With LDA, we obtain for the Li_{Ti} defect (site 2 of 2) in gamma-Ti3O5 (sublattice concentration 1/12) an average DOS within approximately ±0.4 eV of the Fermi level of 0.589 states/eV per atom.

With r²SCAN, we obtain for the neutral Ti_{Hf} defect (next to 6 N) in Hf3Ti2C2N3 [R-3m] (simulation box of 40 atoms) an average DOS within approximately ±0.4 eV of the Fermi level of 0.301 states/eV per atom.

With HISS, we obtain for the neutral V_{Cu} defect in ZrRhCuSi2 (zirconium rhodium copper silicide) [I-4m2] (simulation box of 25 atoms) an average DOS within approximately ±0.4 eV of the Fermi level of 0.354 states/eV per atom.

Calculations on the Mo-Rh compound Mo3Rh [Pm-3n] with r²SCAN yield an average DOS within approximately ±0.4 eV of the Fermi level of 1.127 states/eV per atom, an isotropic shear modulus μ (Hill approximation) of 104.3 GPa, a modulus of elasticity (Hill average) of 278.2 GPa, an elastic constant C11 of 510.3 GPa, an elastic constant C12 of 164.1 GPa and an elastic constant C44 of 73.33 GPa.

Calculations on the Ti_{V} defect (site 1 of 2) in V-Mo compound V4Mo3 [R-3m] (sublattice concentration 1/16) with HSE06 yield an average DOS within approximately ±0.4 eV of the Fermi level of 0.729 states/eV per atom.

With LDA, we obtain for the Y-Cu-Bi compound Y6CuBi2 [P31m] an average DOS within approximately ±0.4 eV of the Fermi level of 1.371 states/eV per atom and a highest spin magnetic moment among all atomic sites of 0.000 μ_B.

With WC, we obtain for the Cd_{Sn} defect in Pd-Ag-Sn compound Pd9Ag2Sn [P4/mmm] (sublattice concentration 1/4) an average DOS within approximately ±0.4 eV of the Fermi level of 0.889 states/eV per atom.

Calculations on Au3Ag2In3 [C2/m] with LDA yield an average DOS within approximately ±0.4 eV of the Fermi level of 0.310 states/eV per atom.

With HSE06, we obtain for the Ru-Pt-Al compound Ru5Pt3Al8 [Pm-3m] (remark: doubtful) an average DOS within approximately ±0.4 eV of the Fermi level of 0.134 states/eV per atom.

Calculations on the Mn-Co-Ni-Al compound Mn3CoNi4Al8 [I4/mmm] with PBEsol yield an average DOS within approximately ±0.4 eV of the Fermi level of 0.577 states/eV per atom, a spin polarization near the Fermi level of -24.49 %, a highest spin magnetic moment among all atomic sites of 1.742 μ_B, a MAE (positive for easy axis) of 0.053 meV/atom, a volumetric magnetocrystalline anisotropy Kmc (positive for easy axis, negative for easy plane) of 0.719 MJ/m³ and an atomic orbital magnetic moment (most magnetic element) of 0.027 μ_B.

With WC, we obtain for VMoO5 (vanadium molybdenum oxide) [P4/n] (remark: doubtful) an average DOS within approximately ±0.4 eV of the Fermi level of 0.231 states/eV per atom, a spin polarization near the Fermi level of 25.41 % and a highest spin magnetic moment among all atomic sites of 0.393 μ_B. In experiments on VMoO5 (P4/n), the ordered moment is 0.41 μB (for V, 2 K, neutron powder diffraction).

With r2SCAN+SOC, we obtain for the Hf_{Ti} defect (next to 4 Co, 6 Ti and 4 W) in Ti-W-Co compound Ti4WCo3 [P4/mmm] (sublattice concentration 1/16) an average DOS within approximately ±0.4 eV of the Fermi level of 0.968 states/eV per atom.